Simulation summary

GW (G0W0@PBEsol) predicts that SnCsF₃ (R3c) has a calculated smallest direct gap of 6.243 eV.

DFT (PBEsol) predicts that PbBaSO₆ (P312) has a lowest optical phonon at the zone centre (negative if imaginary) of 70.26 cm⁻¹, a mean electronic relative permittivity of 4.354 and a long-wavelength refractive index (mean over directions) of 2.087.

hybrid DFT (HSE06) gives InCuSb (P3m1) (constrained to the AuInSb lattice) a density of states within about 0.2 eV of the Fermi level of 0.405 states/eV per atom and a mean Fermi velocity of 10.45 10⁵ m/s.

DFT (r2SCAN) gives ScRbGeBr₃Cl₃ (P1) an energy of formation of -1.8 eV/atom.

vdW-DF3-opt2 gives HfIrCu2 (P4/mmm) a volume of 14 Å³/atom.

DFT (r2SCAN) predicts that HgPd₅ (Cmmm) (constrained to the Pd₅Zn lattice) has a lowest optical phonon at the zone centre (negative if imaginary) of 112.4 cm⁻¹.

SevenNet-l3i5 (machine-learned potential) gives 2H-AlAuO₂ an energy of formation of -1.9 eV/atom.

DFT (r2SCAN) gives AlWO₄ (Cmmm) (+2% (001) biaxial strain, out-of-plane dimension fixed) a lowest optical phonon at the zone centre (negative if imaginary) of 176.5 cm⁻¹.

DFT (PBEsol) predicts that Na₄SeS (P4/mmm) (superlattice period 1 + 1) has a density of 2.314 g/cm³, a mean distance to the nearest neighbour of 2.852 Å, a lattice constant a of 4.685 Å, a lattice constant c of 6.638 Å, a mean distance from S to its 8 nearest neighbours of 2.843 Å and a mean distance from Se to its 8 nearest neighbours of 2.899 Å.

hybrid DFT (HSE06) gives Co₂NiSi₂ (P3m1) an energy of formation of -0.1 eV/atom.

DFT (PBEsol) gives Zn2Ge2P3Sb (C2) (-3.6% uniaxial strain along [010]) (remark: without LO-TO splitting) a top optical phonon of 369 cm-1.

hybrid DFT (HSE06) predicts that CaPtAl3 (I4mm) has an energy of formation of -0.8 eV/atom.

PET-MAD-S 1.6 (machine-learned potential) gives Ti₂HfC₃ (P3̄m1) (remark: without LO-TO splitting) a top optical phonon of 658 cm-1.

PET-OMat-S (machine-learned potential) predicts that Zn₃MnBa₄Ge₄ (I4̄2m) has an energy of formation of -0.4 eV/atom.

r²SCAN+D3(BJ)-ATM predicts that LaAsO₄ (I4₁/a) (P = 1.5 GPa) has a volume of 13 Å³/atom.

Experiment gives unstrained SnCaO3 (R-3) a = 5.487, c = 15.287 Å (diffraction). Experiment gives unstrained SnCaO3 (perovskite type, Pnma) a density of 5.572 g/cm³ (X-ray cell volume). hybrid DFT (HSE06) predicts that ilmenite-type SnCaO₃ (-1% uniaxial strain parallel to [112̄0]) has a lattice constant c of 15.37 Å, a density of 5.161 g/cm³, a mean distance to the nearest neighbour of 2.093 Å, a shortest distance from Ca to its first shell of neighbours of 2.283 Å, a longest distance from Ca to its first shell of neighbours of 2.477 Å and a mean transverse strain of 0.345 %.